Relaxed structures from a DFT study of interstitial Co in ZrO2 (P42/nmc)

They can include metastable forms and reference structures, such as a clean host or a free molecule. Learned potentials proposed many of the starting structures, and made any amorphous part.

A periodic cell (CoO40Zr20, atomic moments summing to 1 μB), relaxed in r2SCAN with forces of up to 0.15 eV/Å left:
61
Lattice="3.6008 7.2017 -5.2272 3.6008 7.2017 5.2272 7.2017 -3.6008 -5.2272" pbc="T T T"
O 9.903 2.716 -8.12
O 8.122 4.521 -7.608
Zr 9.946 4.486 -6.595
Zr 6.319 4.505 -6.542
O 6.284 2.688 -5.497
O 9.924 2.717 -5.519
O 6.29 6.319 -5.543
O 9.893 6.263 -5.492
O 13.471 9.857 -5.52
O 8.127 0.916 -5.012
O 4.54 4.499 -5.027
O 8.075 4.462 -5.022
O 11.621 8.107 -4.978
O 8.117 8.093 -4.899
Zr 8.088 -0.893 -3.976
Zr 8.164 6.208 -3.957
Zr 4.485 6.3 -3.994
Zr 8.174 9.971 -3.964
Zr 8.1 2.683 -3.941
Zr 4.511 2.753 -3.911
Zr 11.704 6.33 -3.915
Zr 11.723 9.902 -3.95
Co 6.36 8.099 -3.344
O 6.311 6.145 -2.967
O 6.322 10.054 -2.965
O 6.315 -0.91 -2.867
O 2.695 2.679 -2.895
O 6.308 2.715 -2.889
O 9.901 2.676 -2.904
O 9.916 6.285 -2.864
O 9.932 9.917 -2.88
O 8.079 0.923 -2.37
O 4.481 4.464 -2.39
O 8.118 4.473 -2.387
O 4.573 8.102 -2.367
O 11.71 8.093 -2.387
O 8.136 11.741 -2.396
O 4.52 0.904 -2.304
O 8.098 8.11 -2.272
Zr 2.701 0.897 -1.361
Zr 6.304 4.484 -1.374
Zr 6.308 11.722 -1.38
Zr 6.311 0.882 -1.291
Zr 2.701 4.499 -1.311
Zr 9.912 4.516 -1.307
Zr 9.912 8.121 -1.334
Zr 6.325 8.107 -1.01
O 2.671 2.679 -0.317
O 6.276 2.723 -0.28
O 9.855 6.351 -0.268
O 6.311 6.225 -0.238
O 6.278 9.99 -0.231
O 0.707 0.905 0.19
O 4.457 4.515 0.203
O 8.145 4.486 0.236
O 4.521 8.105 0.281
O 8.048 8.116 0.353
Zr 4.503 6.285 1.308
Zr 8.126 6.261 1.319
O 6.317 6.313 2.327
O 4.497 8.076 2.853

A periodic cell (CoO40Zr20, charge +5), relaxed in r2SCAN with forces of up to 0.53 eV/Å left:
61
Lattice="3.6008 7.2017 -5.2272 3.6008 7.2017 5.2272 7.2017 -3.6008 -5.2272" pbc="T T T"
O 9.798 2.661 -7.962
O 8.048 4.608 -7.656
Zr 9.886 4.576 -6.593
Zr 6.333 4.544 -6.476
O 9.913 6.362 -5.516
O 6.213 2.776 -5.362
O 9.978 2.774 -5.391
O 6.479 6.278 -5.37
O 13.495 9.892 -5.36
O 11.726 8.192 -5.087
O 8.104 1.06 -4.987
O 4.497 4.521 -5.027
O 8.174 4.482 -5.05
O 8.149 8.185 -5.029
Zr 11.751 6.324 -4.307
Zr 4.527 2.639 -3.976
Zr 11.719 9.992 -3.995
Zr 8.147 -0.775 -3.859
Zr 8.17 2.788 -3.889
Zr 8.056 6.272 -3.946
Zr 4.388 6.154 -3.808
Zr 8.266 9.871 -3.808
O 6.307 -0.884 -2.953
O 10.323 5.703 -2.909
O 6.414 9.795 -2.931
O 6.341 2.712 -2.811
O 9.998 2.812 -2.763
O 6.213 6.263 -2.814
O 10.017 9.816 -2.729
O 4.643 0.94 -2.475
O 7.992 4.578 -2.462
O 8.225 0.882 -2.417
O 4.356 4.352 -2.444
O 11.691 7.818 -2.357
O 8.239 7.885 -2.438
O 4.482 8.116 -2.442
O 8.201 11.687 -2.448
Co 11.736 6.082 -1.681
Zr 6.445 1 -1.35
Zr 6.17 4.479 -1.377
Zr 6.285 8.014 -1.38
Zr 9.613 4.411 -1.289
Zr 6.433 11.747 -1.321
Zr 3.072 0.832 -1.247
Zr 2.659 4.664 -1.209
Zr 9.883 8.243 -1.204
O 10.299 6.288 -0.462
O 2.359 2.709 -0.438
O 6.386 9.9 -0.304
O 6.368 2.779 -0.172
O 6.268 6.208 -0.194
O 4.59 8.054 0.128
O 4.38 4.396 0.181
O 8.193 4.588 0.211
O 8.179 8.023 0.169
O 0.969 0.819 0.428
Zr 4.51 6.206 1.179
Zr 7.988 6.342 1.391
O 6.013 9.404 2.336
O 6.216 6.505 2.453
O 4.548 7.904 4.15

A periodic cell (CoO96Zr48, charge +7, atomic moments summing to 1.9 μB), relaxed in r2SCAN with forces of up to 0.10 eV/Å left:
145
Lattice="0 -7.2017 10.4544 7.2017 -10.8025 0 7.2017 10.8025 0" pbc="T T T"
O 4.515 -2.925 0.207
O 11.748 -2.619 0.226
O 8.027 0.898 0.239
O 11.694 0.886 0.228
O 4.514 4.725 0.191
O 8.45 -6.461 0.283
O 4.554 -6.401 0.267
O 7.952 -2.653 0.287
O 1.297 0.9 0.27
O 7.973 4.445 0.284
O 8.518 8.261 0.323
Co 2.993 0.899 0.942
Zr 8.1 -4.495 1.283
Zr 8.076 -0.885 1.325
Zr 11.589 -0.874 1.343
Zr 8.086 2.681 1.335
Zr 8.112 6.288 1.3
Zr 7.89 -8.055 1.432
Zr 4.477 -4.677 1.39
Zr 11.687 -4.332 1.37
Zr 4.673 -1.308 1.371
Zr 0.695 -0.953 1.434
Zr 11.589 2.646 1.36
Zr 4.677 3.104 1.361
O 4.736 0.901 1.613
O 2.718 2.296 2.15
O 2.727 -0.494 2.16
O 6.153 -8.068 2.44
O 6.299 -4.587 2.392
O 9.884 -4.565 2.382
O 2.688 -4.44 2.42
O 9.84 -0.935 2.399
O 13.351 -0.945 2.429
O 9.845 2.726 2.422
O 6.293 6.385 2.382
O 6.354 -0.973 2.484
O 6.358 2.793 2.467
O 7.927 -9.914 2.87
O 8.114 -6.485 2.89
O 4.432 -6.282 2.926
O 8.091 -2.81 2.887
O 4.46 -2.69 2.893
O 11.632 -2.721 2.885
O 0.916 -2.523 2.899
O 8.107 0.898 2.883
O 11.621 0.89 2.866
O 4.456 4.49 2.875
O 8.1 4.613 2.883
O 4.576 0.915 3.05
Zr 9.852 -2.657 3.946
Zr 6.182 -9.908 3.983
Zr 2.645 -6.345 3.988
Zr 6.25 -6.308 3.978
Zr 9.864 -6.163 4.01
Zr 2.662 -2.853 4.041
Zr 6.331 -2.728 3.985
Zr 13.461 -2.699 3.959
Zr 2.523 0.883 4.023
Zr 9.882 0.902 4
Zr 6.333 4.504 3.975
Zr 6.458 0.87 4.065
O 9.866 -8.061 4.88
O 2.652 -0.954 4.895
O 6.309 -11.691 5.028
O 6.293 -8.121 5.041
O 6.245 -4.513 5.037
O 13.476 -4.497 5.017
O 9.879 -4.436 5.045
O 9.855 -0.902 5.034
O 6.281 2.689 5.042
O 9.841 2.68 5.045
O 2.656 -4.567 5.085
O 6.272 -0.921 5.062
O 4.413 0.884 5.431
O 4.469 -9.909 5.49
O 8.139 -9.909 5.494
O 4.498 -6.329 5.542
O 8.09 -6.265 5.484
O 11.652 -6.28 5.475
O 0.868 -2.732 5.488
O 4.444 -2.731 5.491
O 8.04 -2.697 5.497
O 11.714 -2.677 5.491
O 8.057 0.875 5.519
O 8.032 4.481 5.48
Zr 8.036 -11.728 6.545
Zr 8.075 -8.087 6.517
Zr 11.639 -8.113 6.471
Zr 0.797 -4.502 6.534
Zr 11.65 -4.477 6.535
Zr 4.48 -0.912 6.502
Zr 4.536 -8.131 6.591
Zr 4.535 -4.495 6.587
Zr 8.08 -4.484 6.562
Zr 8.058 -0.936 6.607
Zr 11.687 -0.906 6.558
Zr 8.009 2.685 6.562
O 9.878 -11.788 7.578
O 6.256 -11.695 7.631
O 2.65 -8.078 7.648
O 6.336 -8.117 7.647
O 9.868 -8.119 7.563
O 9.866 -4.489 7.637
O 13.423 -4.498 7.636
O 6.24 -0.92 7.638
O 6.196 2.672 7.622
O 2.632 -4.534 7.657
O 6.33 -4.484 7.661
O 9.891 -0.845 7.652
O 0.737 -6.329 8.018
O 8.058 -13.506 8.097
O 8.088 -9.956 8.095
O 4.491 -9.854 8.11
O 4.55 -6.308 8.101
O 8.109 -6.311 8.072
O 11.626 -6.304 8.068
O 4.483 -2.764 8.102
O 11.665 -2.688 8.111
O 8.096 -2.646 8.11
O 4.444 0.861 8.059
O 8.065 0.903 8.128
Zr 2.603 -6.305 8.757
Zr 6.257 -13.571 9.134
Zr 2.686 -10.091 9.123
Zr 9.865 -9.833 9.104
Zr 6.384 -6.305 9.103
Zr 13.351 -6.318 9.086
Zr 2.675 -2.518 9.081
Zr 6.221 0.944 9.1
Zr 6.311 -9.976 9.158
Zr 9.871 -6.3 9.157
Zr 9.878 -2.778 9.158
Zr 6.294 -2.635 9.166
O 6.463 -11.838 10.211
O 9.821 -11.578 10.2
O 9.846 -8.093 10.226
O 6.485 -0.766 10.214
O 6.463 -15.401 10.262
O 6.12 -8.055 10.277
O 13.679 -8.039 10.254
O 3.389 -7.649 10.257
O 3.393 -4.962 10.25
O 6.121 -4.55 10.274
O 9.861 -4.531 10.264
O 9.846 -1.036 10.251

A periodic cell (CoO40Zr20, charge +7, net moment 2 μB), relaxed in HSE06 with forces of up to 0.31 eV/Å left:
61
Lattice="3.6008 7.2017 -5.2272 3.6008 7.2017 5.2272 7.2017 -3.6008 -5.2272" pbc="T T T"
O 9.917 2.771 -8.005
Zr 10.188 4.385 -6.519
Zr 6.001 4.545 -6.495
O 8.101 4.495 -6.486
O 6.23 2.702 -5.58
O 6.243 6.419 -5.602
O 9.969 2.589 -5.361
O 9.942 6.18 -5.391
O 13.427 9.987 -5.429
O 8.013 0.843 -5.099
O 4.443 4.585 -5.064
O 11.614 8.011 -5.136
O 8.297 8.225 -5.109
O 8.029 4.504 -5.04
Zr 8.026 2.579 -3.974
Zr 4.391 2.801 -4
Zr 11.742 6.186 -4.036
Zr 4.51 6.446 -4.041
Zr 11.857 9.645 -3.963
Zr 8.05 -0.896 -3.923
Zr 8.267 6.404 -3.926
Zr 7.934 9.878 -3.867
O 9.935 10.355 -3.152
O 6.348 6.389 -2.959
O 6.239 2.708 -2.938
O 2.619 2.741 -2.807
O 9.785 2.744 -2.782
O 10.019 6.301 -2.788
O 6.231 9.826 -2.782
O 6.309 -0.897 -2.729
O 8.18 4.588 -2.634
O 4.428 0.881 -2.467
O 8.06 0.919 -2.505
O 4.406 4.541 -2.52
O 4.555 8.089 -2.537
O 8.215 8.201 -2.518
O 11.628 8.235 -2.461
O 7.888 11.71 -2.45
Zr 6.309 4.548 -1.852
Zr 2.601 4.546 -1.452
Zr 10 4.517 -1.463
Zr 6.297 0.732 -1.361
Zr 6.38 8.19 -1.414
Zr 6.171 11.763 -1.317
Zr 2.73 1.079 -1.239
Zr 9.901 8.016 -1.235
O 6.899 3.171 -0.354
O 6.849 5.919 -0.338
O 2.825 2.845 -0.152
O 9.757 6.256 -0.171
O 6.265 9.94 -0.228
O 0.904 1.033 0.076
O 4.673 7.95 0.082
O 8.024 8.204 0.081
O 4.877 4.508 0.279
Co 6.562 4.523 0.856
O 8.234 4.532 1.237
Zr 8.217 6.622 1.3
Zr 4.284 6.294 1.389
O 6.323 5.882 2.096
O 4.581 7.954 2.716

A periodic cell (CoO40Zr20, charge +6, net moment 1 μB), relaxed in HSE06 with forces of up to 0.25 eV/Å left:
61
Lattice="3.6008 7.2017 -5.2272 3.6008 7.2017 5.2272 7.2017 -3.6008 -5.2272" pbc="T T T"
O 9.865 2.628 -8.192
O 8.039 4.422 -7.811
Zr 9.916 4.471 -7.031
Zr 6.218 4.5 -6.663
O 9.42 3.052 -5.567
O 9.384 5.884 -5.575
O 13.596 9.798 -5.601
O 6.445 2.745 -5.4
O 6.387 6.243 -5.427
O 8.183 0.815 -5.12
O 4.526 4.392 -5.122
O 11.528 7.995 -5.083
O 8.194 8.204 -5.107
Co 9.688 4.488 -4.364
Zr 8.215 -0.976 -3.996
O 7.955 4.48 -4.005
Zr 4.506 6.182 -4.023
Zr 8.075 10.02 -4.026
Zr 8.002 2.432 -3.914
Zr 4.557 2.713 -3.909
Zr 11.881 6.317 -3.874
Zr 7.979 6.529 -3.949
Zr 11.545 9.802 -3.901
O 9.903 3.129 -3.112
O 9.893 5.853 -3.124
O 6.379 -0.894 -2.939
O 2.778 2.799 -2.787
O 6.294 6.241 -2.769
O 6.386 9.87 -2.813
O 9.791 9.913 -2.782
O 6.291 2.7 -2.715
O 4.552 0.881 -2.477
O 4.45 4.535 -2.513
O 11.597 8.026 -2.492
O 4.604 8.067 -2.517
O 8.187 0.941 -2.443
O 8.175 7.967 -2.433
Zr 2.618 4.47 -1.391
Zr 6.393 8.058 -1.427
Zr 2.843 0.862 -1.296
Zr 6.318 1.042 -1.338
Zr 10.218 4.467 -1.275
Zr 6.029 4.608 -1.287
O 8.118 4.505 -1.224
Zr 9.904 8.188 -1.224
Zr 6.295 11.551 -1.243
O 9.98 6.31 -0.346
O 2.749 2.691 -0.231
O 6.28 2.816 -0.155
O 6.217 9.792 -0.162
O 6.276 6.395 -0.133
O 4.36 4.655 0.102
O 0.97 0.84 0.171
O 8.2 4.495 0.218
O 8.192 8.165 0.162
O 4.22 8.102 0.274
Zr 8.181 6.426 1.271
Zr 4.722 6.332 1.382
O 6.424 6.264 2.443
O 4.437 4.651 2.74
O 4.739 8.105 2.794

A periodic cell (CoO40Zr20, charge +5), relaxed in HSE06 with forces of up to 0.12 eV/Å left:
61
Lattice="3.6008 7.2017 -5.2272 3.6008 7.2017 5.2272 7.2017 -3.6008 -5.2272" pbc="T T T"
O 9.939 2.771 -8.013
Zr 10.193 4.426 -6.533
Zr 6.006 4.543 -6.543
O 8.104 4.526 -6.447
O 6.252 2.704 -5.583
O 6.215 6.411 -5.619
O 13.434 9.961 -5.453
O 9.916 2.645 -5.39
O 9.943 6.216 -5.403
O 8.032 0.85 -5.056
O 4.45 4.561 -5.083
O 11.643 8.013 -5.101
O 8.289 8.218 -5.08
O 8.021 4.53 -5.01
Zr 8.051 2.592 -3.967
Zr 4.415 2.777 -4.021
Zr 11.752 6.203 -4.037
Zr 4.515 6.417 -4.03
Zr 11.825 9.72 -3.951
Zr 8.075 -0.91 -3.918
Zr 8.283 6.423 -3.911
Zr 7.954 9.923 -3.899
O 9.917 10.346 -3.117
O 6.242 2.693 -2.961
O 6.359 6.377 -2.997
O 2.648 2.743 -2.846
O 9.808 2.754 -2.813
O 10.035 6.307 -2.807
O 6.25 9.812 -2.821
O 6.343 -0.878 -2.732
O 8.181 4.592 -2.562
O 8.076 0.942 -2.475
O 4.43 4.546 -2.544
O 4.583 8.07 -2.513
O 8.223 8.171 -2.489
O 4.442 0.859 -2.441
O 11.666 8.254 -2.423
O 7.878 11.712 -2.445
Zr 6.304 4.532 -1.782
Zr 10 4.51 -1.431
Zr 2.661 4.561 -1.424
Zr 6.417 8.092 -1.389
Zr 6.309 0.818 -1.341
Zr 2.717 1.044 -1.274
Zr 6.176 11.741 -1.3
Zr 9.928 8.036 -1.243
O 6.784 3.08 -0.376
O 6.745 6.005 -0.376
O 6.275 9.904 -0.261
O 2.773 2.794 -0.2
O 9.782 6.274 -0.206
O 0.878 1.006 0.109
O 4.64 7.967 0.1
O 8.051 8.191 0.11
O 4.69 4.513 0.233
Co 6.489 4.528 0.834
O 8.286 4.532 1.203
Zr 8.212 6.54 1.304
Zr 4.313 6.266 1.354
O 6.308 5.906 2.116
O 4.577 7.977 2.74

A periodic cell (CoO40Zr20, charge +4, net moment 1 μB), relaxed in HSE06 with forces of up to 0.15 eV/Å left:
61
Lattice="3.6008 7.2017 -5.2272 3.6008 7.2017 5.2272 7.2017 -3.6008 -5.2272" pbc="T T T"
O 9.921 2.766 -8.111
O 8.104 4.489 -7.678
Zr 6.289 4.476 -6.596
Zr 9.946 4.485 -6.578
O 6.341 6.189 -5.6
O 6.233 2.703 -5.505
O 9.974 2.697 -5.505
O 9.832 6.356 -5.503
O 13.684 9.985 -5.5
O 8.011 0.99 -5.145
O 4.467 4.434 -5.068
O 8.195 4.41 -5.144
O 11.724 8.203 -5.091
O 4.963 8.094 -4.626
O 7.644 8.108 -4.626
Zr 8.012 -0.707 -4.07
Zr 8.198 6.108 -4.07
Zr 8.106 2.699 -4.007
Zr 4.428 6.118 -3.998
Zr 8.182 10.085 -3.998
Zr 4.559 2.697 -3.876
Zr 11.726 6.436 -3.892
Zr 11.705 9.902 -3.895
Co 6.304 8.101 -3.361
O 6.328 6.338 -3.084
O 6.279 9.864 -3.086
O 6.357 -0.983 -2.884
O 2.72 2.657 -2.911
O 6.365 2.661 -2.861
O 9.844 2.739 -2.86
O 9.851 6.385 -2.884
O 9.889 9.835 -2.884
O 8.18 0.842 -2.523
O 4.545 4.516 -2.467
O 8.029 4.557 -2.522
O 11.708 8.112 -2.451
O 8.063 11.685 -2.465
O 4.557 0.883 -2.194
O 4.79 8.043 -2.181
O 7.817 8.16 -2.181
Zr 6.432 0.867 -1.437
Zr 2.719 4.525 -1.367
Zr 9.777 4.531 -1.437
Zr 9.864 8.117 -1.352
Zr 2.704 0.899 -1.318
Zr 6.278 4.415 -1.282
Zr 6.329 11.788 -1.283
Zr 6.303 8.101 -0.762
O 2.663 2.811 -0.374
O 6.124 2.616 -0.275
O 9.977 6.244 -0.275
O 6.363 6.192 -0.195
O 6.242 10.011 -0.196
O 8.084 4.4 0.137
O 4.537 4.566 0.159
O 4.481 8.145 0.407
O 8.125 8.057 0.406
Zr 8.082 6.166 1.338
Zr 4.448 6.301 1.351
O 6.285 6.344 2.318
O 4.451 8.119 3.034

A periodic cell (CoO40Zr20, charge +2, net moment 3 μB), relaxed in HSE06:
61
Lattice="3.6008 7.2017 -5.2272 3.6008 7.2017 5.2272 7.2017 -3.6008 -5.2272" pbc="T T T"
O 9.882 2.718 -8.103
O 8.103 4.516 -7.602
Zr 9.936 4.489 -6.567
Zr 6.317 4.506 -6.532
O 6.274 2.694 -5.5
O 9.937 2.705 -5.501
O 6.306 6.291 -5.544
O 9.867 6.306 -5.483
O 13.568 9.897 -5.496
O 8.088 0.942 -5.012
O 4.487 4.452 -5.014
O 8.121 4.456 -5.013
O 11.694 8.133 -5
O 7.995 8.101 -4.859
Zr 4.401 6.157 -3.951
Zr 8.206 10.046 -3.951
Zr 7.986 -0.776 -3.947
Zr 4.537 2.675 -3.911
Zr 8.103 2.699 -3.946
Zr 8.221 6.174 -3.949
Zr 11.729 6.36 -3.913
Zr 11.704 9.901 -3.92
Co 6.304 8.102 -3.777
O 6.303 6.281 -2.974
O 6.304 9.921 -2.974
O 6.282 -0.914 -2.864
O 2.709 2.661 -2.904
O 6.33 2.726 -2.873
O 9.877 2.674 -2.874
O 9.924 6.316 -2.863
O 9.926 9.884 -2.876
O 8.086 0.866 -2.386
O 4.49 4.51 -2.397
O 8.122 4.533 -2.386
O 11.707 8.086 -2.374
O 8.119 11.692 -2.396
O 4.537 0.922 -2.327
O 4.578 8.103 -2.295
O 8.03 8.101 -2.293
Zr 2.703 0.899 -1.407
Zr 6.325 0.894 -1.314
Zr 2.69 4.493 -1.305
Zr 6.291 4.495 -1.341
Zr 9.883 4.506 -1.314
Zr 9.874 8.113 -1.339
Zr 6.317 11.708 -1.342
Zr 6.304 8.102 -1.086
O 2.704 2.708 -0.316
O 6.242 2.704 -0.269
O 6.327 6.264 -0.251
O 9.943 6.295 -0.255
O 6.282 9.939 -0.25
O 4.521 4.549 0.213
O 8.114 4.468 0.227
O 4.518 8.124 0.308
O 8.088 8.079 0.308
O 1.013 0.899 0.368
Zr 8.078 6.241 1.314
Zr 4.468 6.325 1.316
O 6.295 6.339 2.322
O 4.47 8.079 2.9

A periodic cell (CoO40Zr20, charge +1, net moment 2 μB), relaxed in HSE06:
61
Lattice="3.6008 7.2017 -5.2272 3.6008 7.2017 5.2272 7.2017 -3.6008 -5.2272" pbc="T T T"
O 9.907 2.729 -8.13
O 8.11 4.504 -7.611
Zr 9.946 4.498 -6.572
Zr 6.322 4.478 -6.548
O 6.29 6.253 -5.568
O 6.261 2.684 -5.522
O 9.927 2.718 -5.519
O 9.867 6.304 -5.503
O 13.565 9.902 -5.519
O 8.081 0.951 -5.027
O 4.481 4.45 -5.031
O 8.109 4.456 -5.021
O 11.681 8.133 -4.999
O 7.961 8.098 -4.848
Zr 8.056 -0.787 -3.98
Zr 4.459 6.184 -3.988
Zr 8.158 6.195 -3.972
Zr 8.156 10.014 -3.986
Zr 4.516 2.697 -3.9
Zr 8.114 2.702 -3.946
Zr 11.71 6.362 -3.905
Zr 11.711 9.898 -3.929
Co 6.301 8.104 -3.513
O 6.304 6.111 -2.99
O 6.307 10.097 -2.997
O 6.32 -0.935 -2.884
O 2.692 2.645 -2.914
O 6.321 2.743 -2.903
O 9.898 2.657 -2.899
O 9.893 6.344 -2.885
O 9.909 9.868 -2.906
O 8.077 0.917 -2.39
O 4.468 4.469 -2.405
O 8.142 4.486 -2.385
O 11.707 8.098 -2.388
O 8.149 11.73 -2.406
O 4.542 0.924 -2.284
O 4.608 8.094 -2.246
O 8.001 8.11 -2.247
Zr 6.289 4.484 -1.373
Zr 6.33 11.712 -1.373
Zr 2.707 0.901 -1.33
Zr 6.341 0.894 -1.322
Zr 2.695 4.523 -1.324
Zr 9.881 4.503 -1.315
Zr 9.874 8.106 -1.348
Zr 6.305 8.097 -1.011
O 2.687 2.747 -0.345
O 6.236 2.696 -0.296
O 9.935 6.298 -0.275
O 6.269 9.956 -0.251
O 6.322 6.239 -0.244
O 4.505 4.546 0.197
O 8.119 4.468 0.231
O 4.514 8.118 0.346
O 8.082 8.078 0.348
O 1.025 0.902 0.382
Zr 8.107 6.236 1.326
Zr 4.503 6.296 1.326
O 6.321 6.358 2.318
O 4.471 8.086 2.94

A periodic cell (CoO40Zr20, net moment 1 μB), relaxed in HSE06 with forces of up to 0.21 eV/Å left:
61
Lattice="3.6008 7.2017 -5.2272 3.6008 7.2017 5.2272 7.2017 -3.6008 -5.2272" pbc="T T T"
O 9.822 2.713 -8.059
O 8.076 4.53 -7.577
Zr 6.31 4.453 -6.528
Zr 9.875 4.453 -6.526
O 6.381 6.31 -5.683
O 9.926 2.647 -5.485
O 6.284 2.664 -5.473
O 9.919 6.232 -5.458
O 13.443 9.872 -5.461
O 8.118 4.429 -4.956
O 4.494 4.49 -4.968
O 8.136 0.862 -4.935
O 8.275 8.053 -4.874
O 11.662 8.068 -4.924
Co 6.283 7.965 -4.464
Zr 4.528 2.668 -3.961
Zr 8.094 2.631 -3.891
Zr 4.345 6.217 -3.872
Zr 8.186 6.188 -3.91
Zr 11.691 6.264 -3.932
Zr 11.652 9.881 -3.922
Zr 8.128 -0.949 -3.849
Zr 8.063 9.856 -3.845
O 6.278 6.399 -3.064
O 2.714 2.675 -2.913
O 9.88 2.704 -2.868
O 6.291 2.801 -2.894
O 6.299 -0.922 -2.829
O 9.912 6.328 -2.846
O 9.907 9.889 -2.842
O 6.294 10.19 -2.793
O 4.589 0.938 -2.396
O 8.048 0.979 -2.298
O 4.46 4.545 -2.337
O 8.088 4.566 -2.329
O 4.47 8.118 -2.29
O 11.713 8.057 -2.31
O 8.098 8.16 -2.282
O 8.153 11.793 -2.333
Zr 2.715 0.847 -1.652
Zr 6.273 4.423 -1.308
Zr 9.877 4.473 -1.261
Zr 6.284 8.076 -1.309
Zr 9.903 8.07 -1.307
Zr 6.309 11.682 -1.303
Zr 6.313 0.845 -1.241
Zr 2.679 4.417 -1.246
O 6.249 6.255 -0.404
O 2.684 2.547 -0.286
O 6.333 2.684 -0.259
O 6.284 9.888 -0.256
O 9.857 6.294 -0.249
O 0.702 0.841 0.344
O 4.46 4.43 0.265
O 8.089 4.479 0.271
O 4.503 8.067 0.284
O 8.067 8.077 0.273
Zr 4.451 6.242 1.257
Zr 8.177 6.27 1.28
O 6.314 6.401 2.167
O 4.436 8.111 2.855

A periodic cell (CoO40Zr20, charge -1), relaxed in HSE06:
61
Lattice="3.6008 7.2017 -5.2272 3.6008 7.2017 5.2272 7.2017 -3.6008 -5.2272" pbc="T T T"
O 9.801 2.752 -8.053
O 8.082 4.555 -7.57
Zr 6.295 4.431 -6.555
Zr 9.877 4.466 -6.506
O 6.379 6.245 -5.686
O 6.27 2.666 -5.503
O 9.913 2.664 -5.458
O 9.888 6.262 -5.459
O 13.446 9.896 -5.439
O 8.135 4.416 -4.956
O 4.449 4.459 -4.959
O 8.072 0.874 -4.913
O 8.123 8.031 -4.914
O 11.696 8.054 -4.911
Co 6.287 7.705 -4.411
Zr 4.515 2.625 -3.973
Zr 8.217 -1.037 -3.939
Zr 8.1 2.628 -3.869
Zr 8.185 6.147 -3.892
Zr 11.709 6.236 -3.932
Zr 7.956 9.808 -3.916
Zr 11.601 9.882 -3.923
Zr 4.35 6.166 -3.842
O 6.286 6.225 -2.959
O 2.709 2.676 -2.941
O 9.904 2.738 -2.864
O 6.267 2.866 -2.929
O 9.852 9.939 -2.891
O 6.357 -0.907 -2.839
O 9.925 6.331 -2.843
O 6.272 10.274 -2.818
O 4.602 0.957 -2.392
O 8.12 4.531 -2.307
O 4.423 4.561 -2.315
O 4.465 8.101 -2.318
O 11.679 8.12 -2.312
O 8.111 8.156 -2.304
O 8.137 11.884 -2.294
O 8.052 1.11 -2.246
Zr 2.737 0.898 -1.525
Zr 6.284 8.052 -1.396
Zr 6.327 0.845 -1.268
Zr 9.907 4.439 -1.301
Zr 2.646 4.522 -1.278
Zr 6.258 4.462 -1.303
Zr 9.899 8.041 -1.271
Zr 6.312 11.699 -1.272
O 6.229 6.298 -0.382
O 2.681 2.745 -0.344
O 6.318 2.651 -0.288
O 6.291 9.839 -0.296
O 9.912 6.227 -0.248
O 0.851 0.782 0.304
O 4.527 4.46 0.287
O 8.032 4.488 0.284
O 8.155 8.04 0.262
O 4.435 8.078 0.274
Zr 4.508 6.247 1.285
Zr 8.206 6.26 1.316
O 6.35 6.44 2.183
O 4.47 8.127 2.864

A periodic cell (CoO40Zr20, charge +2, net moment 1 μB), relaxed in HSE06 with forces of up to 0.10 eV/Å left:
61
Lattice="3.6008 7.2017 -5.2272 3.6008 7.2017 5.2272 7.2017 -3.6008 -5.2272" pbc="T T T"
O 9.926 2.745 -8.139
O 8.129 4.505 -7.628
Zr 6.311 4.473 -6.579
Zr 9.969 4.501 -6.577
O 6.285 6.221 -5.587
O 6.262 2.694 -5.51
O 9.959 2.716 -5.531
O 9.836 6.335 -5.508
O 13.585 9.903 -5.534
O 8.07 0.969 -5.084
O 4.479 4.44 -5.053
O 8.155 4.442 -5.068
O 11.692 8.149 -5.049
O 7.736 8.098 -4.682
Zr 8.049 -0.766 -4.048
Zr 8.111 2.7 -3.978
Zr 4.455 6.169 -4.026
Zr 8.17 6.154 -3.999
Zr 8.165 10.04 -3.983
Zr 4.53 2.717 -3.88
Zr 11.718 6.387 -3.897
Zr 11.724 9.89 -3.923
Co 6.257 8.099 -3.38
O 6.294 9.985 -3.056
O 6.311 6.219 -3.048
O 6.35 -0.949 -2.889
O 2.705 2.667 -2.908
O 6.343 2.7 -2.883
O 9.882 2.704 -2.898
O 9.885 6.349 -2.892
O 9.915 9.887 -2.908
O 8.129 0.892 -2.461
O 4.509 4.487 -2.431
O 8.103 4.521 -2.425
O 11.71 8.113 -2.429
O 8.107 11.701 -2.434
O 4.54 0.898 -2.191
O 4.718 8.076 -2.227
O 7.993 8.151 -2.145
Zr 6.399 0.885 -1.388
Zr 2.708 4.523 -1.353
Zr 9.86 4.512 -1.355
Zr 6.324 11.719 -1.356
Zr 2.691 0.896 -1.3
Zr 6.285 4.459 -1.336
Zr 9.882 8.119 -1.349
Zr 6.344 8.099 -0.891
O 2.66 2.774 -0.366
O 6.173 2.656 -0.294
O 9.926 6.296 -0.283
O 6.344 6.217 -0.218
O 6.266 9.978 -0.221
O 8.105 4.435 0.2
O 4.517 4.55 0.179
O 1.053 0.9 0.403
O 4.502 8.134 0.357
O 8.074 8.073 0.441
Zr 8.103 6.193 1.345
Zr 4.482 6.302 1.328
O 6.304 6.328 2.321
O 4.468 8.101 2.944
